DFT results

## diamond cubic Si [Fd-3m]
rSCAN results
arithmetic mean of the Voigt and Reuss shear moduli: 69.74 GPa
VRH-averaged elastic modulus E: 168.8 GPa
elastic stiffness constant C11: 168.9 GPa
elastic stiffness constant C12: 61.07 GPa
elastic stiffness constant C44: 82.85 GPa
observed: shear modulus 66.2 GPa, Young's modulus 160 GPa (diamond), C11 167.5 GPa (298 K), C12 63.93 GPa (diamond, 298 K, p-type, 410 ohm cm, ultrasound), C44 80 GPa (cubic)

## MoSSe [P63mc]
GFN1-xTB (tight binding) results
remark: doubtful: it relaxed to a cell whose proportions differ from the given one's by over 8%
arithmetic mean of the Voigt and Reuss shear moduli: 22.56 GPa
VRH-averaged elastic modulus E: 58.73 GPa
elastic stiffness constant C11: 137.4 GPa
elastic stiffness constant C12: 34.78 GPa
elastic stiffness constant C13: 10.35 GPa

## rocksalt vanadium nitride [Fm-3m], fixed TiN cell
PET-OMat-S (machine-learned potential) results
arithmetic mean of the Voigt and Reuss shear moduli: 143.5 GPa
VRH-averaged elastic modulus E: 347.1 GPa
elastic stiffness constant C11: 371.5 GPa
elastic stiffness constant C12: 112.8 GPa
elastic stiffness constant C44: 153.8 GPa
Poisson's ratio ν_H in the Hill approximation: 0.209
observed: VN (Fm-3m): C44 133 GPa (film, line-focus acoustic microscopy), Poisson's ratio 0.256 (film, VRH average of measured elastic constants); VN (cubic, Fm-3m): C11 530 GPa (epitaxial single-crystal film on MgO(001), 1.2 um thick, SAW velocity directional variation), C12 142 GPa (epitaxial single-crystal film on MgO(001), 2.6 um thick, SAW velocity directional variation); unstrained VN (Fm-3m): shear modulus 159 GPa (isotropic average); unstrained VN (NaCl type, Fm-3m): Young's modulus 357 GPa

## monoclinic ordered InSe0.875S0.125 [Pm]
PET-OMAD-S+D3(BJ) (machine-learned potential) results
arithmetic mean of the Voigt and Reuss shear moduli: 17.91 GPa
VRH-averaged elastic modulus E: 46.06 GPa
Poisson's ratio ν_H in the Hill approximation: 0.286

## tetragonal Al1 Ga2 P3 [I-4m2], fixed Ga2AlAs3 cell
SevenNet-l3i5 (machine-learned potential) results
arithmetic mean of the Voigt and Reuss shear moduli: 40.28 GPa
VRH-averaged elastic modulus E: 90.39 GPa
elastic stiffness constant C11: 97.78 GPa
elastic stiffness constant C12: 3.15 GPa
elastic stiffness constant C13: 18.79 GPa
elastic stiffness constant C33: 81.62 GPa

## Cd3Hg3Se2Te4 [P3m1]
Stillinger-Weber (force field) results
arithmetic mean of the Voigt and Reuss shear moduli: 19.22 GPa
VRH-averaged elastic modulus E: 50.58 GPa
elastic stiffness constant C11: 73.50 GPa
elastic stiffness constant C12: 32.62 GPa
elastic stiffness constant C13: 30.62 GPa
elastic stiffness constant C33: 77.32 GPa

## Ge7Sn3 [Imm2]
SevenNet-l3i5 (machine-learned potential) results
arithmetic mean of the Voigt and Reuss shear moduli: 18.18 GPa
VRH-averaged elastic modulus E: 49.07 GPa
Poisson's ratio ν_H in the Hill approximation: 0.349
Vickers hardness H_V from an empirical formula: 2.746 GPa
polycrystalline longitudinal sound velocity: 3.838 km s⁻¹
polycrystalline shear wave velocity: 1.847 km s⁻¹

## Fe2MnPtB4 [Pm]
MACE-MPA-0 (machine-learned potential) results
arithmetic mean of the Voigt and Reuss shear moduli: 83.14 GPa
VRH-averaged elastic modulus E: 224.7 GPa

## rhombohedral Al3 O6 Sc1 [R3]
SevenNet-0 (machine-learned potential) results
arithmetic mean of the Voigt and Reuss shear moduli: 106.7 GPa
VRH-averaged elastic modulus E: 272.5 GPa
elastic stiffness constant C11: 368.3 GPa
elastic stiffness constant C12: 152.6 GPa
elastic stiffness constant C13: 114.5 GPa
elastic stiffness constant C33: 335.6 GPa

## Na3As-type sodium phosphide
GGA-PBEsol results
arithmetic mean of the Voigt and Reuss shear moduli: 15.34 GPa
VRH-averaged elastic modulus E: 38.44 GPa
elastic stiffness constant C11: 51.32 GPa
elastic stiffness constant C12: 20.95 GPa
elastic stiffness constant C13: 6.83 GPa

## Li6CdZn [R-3m]
MACE-MPA-0 (machine-learned potential) results
arithmetic mean of the Voigt and Reuss shear moduli: 9.53 GPa
VRH-averaged elastic modulus E: 24.33 GPa
elastic stiffness constant C11: 41.72 GPa
elastic stiffness constant C12: 9.75 GPa
elastic stiffness constant C13: 3.14 GPa
elastic stiffness constant C33: 48.10 GPa

## trigonal Cd1 O8 Sc2 Si2 [P-3c1]
MACE-MPA-0 (machine-learned potential) results
arithmetic mean of the Voigt and Reuss shear moduli: 22.79 GPa
VRH-averaged elastic modulus E: 62.69 GPa
elastic stiffness constant C11: 120.1 GPa
elastic stiffness constant C12: 63.52 GPa
elastic stiffness constant C13: 69.25 GPa
elastic stiffness constant C33: 109.7 GPa

## cubic Ga4 N3 P1 [P-43m], fixed Ga4AsN3 cell
GFN1-xTB (tight binding) results
arithmetic mean of the Voigt and Reuss shear moduli: 44.79 GPa
VRH-averaged elastic modulus E: 114.3 GPa
elastic stiffness constant C11: 127.7 GPa
elastic stiffness constant C12: 64.06 GPa
elastic stiffness constant C44: 56.30 GPa

## trigonal Ag2 Ba1 O2 [P-3m1]
GGA-PBE results
arithmetic mean of the Voigt and Reuss shear moduli: 18.36 GPa
VRH-averaged elastic modulus E: 50.52 GPa
elastic stiffness constant C11: 92.73 GPa
elastic stiffness constant C12: 42.52 GPa
elastic stiffness constant C13: 61.82 GPa
elastic stiffness constant C33: 101.4 GPa

## AuCu3-type YTl3 [Pm-3m]
MACE-MPA-0 (machine-learned potential) results
arithmetic mean of the Voigt and Reuss shear moduli: 21.67 GPa
VRH-averaged elastic modulus E: 56.55 GPa
elastic stiffness constant C11: 67.39 GPa
elastic stiffness constant C12: 38.67 GPa
elastic stiffness constant C44: 28.56 GPa
Poisson's ratio ν_H in the Hill approximation: 0.305

## tetragonal Al3 Co1 Cu1 Ni1 [P4mm]
PET-OMat-S (machine-learned potential) results
arithmetic mean of the Voigt and Reuss shear moduli: 70.13 GPa
VRH-averaged elastic modulus E: 181.1 GPa
elastic stiffness constant C11: 193.3 GPa
elastic stiffness constant C12: 123.2 GPa
elastic stiffness constant C13: 121.2 GPa
elastic stiffness constant C33: 185.7 GPa

## orthorhombic As1 Bi1 Ga1 In1 [Pmm2], fixed InGaAsSb cell
PET-OMAD-S (machine-learned potential) results
arithmetic mean of the Voigt and Reuss shear moduli: 17.85 GPa
VRH-averaged elastic modulus E: 48.47 GPa

## rhombohedral S8 Sn3 Zr1 [R-3m]
PET-OMat-S+D3(BJ) (machine-learned potential) results
arithmetic mean of the Voigt and Reuss shear moduli: 24.21 GPa
VRH-averaged elastic modulus E: 60.87 GPa
elastic stiffness constant C11: 82.60 GPa
elastic stiffness constant C12: 25.97 GPa
elastic stiffness constant C13: 19.58 GPa
elastic stiffness constant C33: 80.74 GPa

## Y6ScInN8 [C2/m]
PET-OMat-S (machine-learned potential) results
arithmetic mean of the Voigt and Reuss shear moduli: 105.8 GPa
VRH-averaged elastic modulus E: 259.0 GPa

## In4Sb3P [P-43m]
GGA-PBEsol results
arithmetic mean of the Voigt and Reuss shear moduli: 22.43 GPa
VRH-averaged elastic modulus E: 58.15 GPa
elastic stiffness constant C11: 67.95 GPa
elastic stiffness constant C12: 37.33 GPa
elastic stiffness constant C44: 28.99 GPa
Poisson's ratio ν_H in the Hill approximation: 0.296

## half-Heusler LuNiBi [F-43m]
GGA-PBEsol results
arithmetic mean of the Voigt and Reuss shear moduli: 56.46 GPa
VRH-averaged elastic modulus E: 141.3 GPa
elastic stiffness constant C11: 185.3 GPa
elastic stiffness constant C12: 49.68 GPa
elastic stiffness constant C44: 49.93 GPa
Poisson's ratio ν_H in the Hill approximation: 0.252

## Pt2HgTe3 [P-3m1]
MACE-MPA-0 (machine-learned potential) results
arithmetic mean of the Voigt and Reuss shear moduli: 10.00 GPa
VRH-averaged elastic modulus E: 28.17 GPa
elastic stiffness constant C11: 95.70 GPa
elastic stiffness constant C12: 48.96 GPa
elastic stiffness constant C13: 36.49 GPa
elastic stiffness constant C33: 53.19 GPa

## orthorhombic N4 Si2 Sn1 [Imma]
PET-MAD-S 1.6+D3(BJ) (machine-learned potential) results
arithmetic mean of the Voigt and Reuss shear moduli: 199.6 GPa
VRH-averaged elastic modulus E: 478.0 GPa
Poisson's ratio ν_H in the Hill approximation: 0.197
Vickers hardness H_V from an empirical formula: 30.14 GPa
polycrystalline longitudinal sound velocity: 9.710 km s⁻¹
polycrystalline shear wave velocity: 5.964 km s⁻¹

## orthorhombic Al1 As1 Bi1 Ga1 [Pmm2]
PET-OMAD-S (machine-learned potential) results
arithmetic mean of the Voigt and Reuss shear moduli: 25.38 GPa
VRH-averaged elastic modulus E: 65.33 GPa
Poisson's ratio ν_H in the Hill approximation: 0.287
polycrystalline longitudinal sound velocity: 3.815 km s⁻¹
polycrystalline shear wave velocity: 2.084 km s⁻¹
Θ_D (elastic): 230.5 K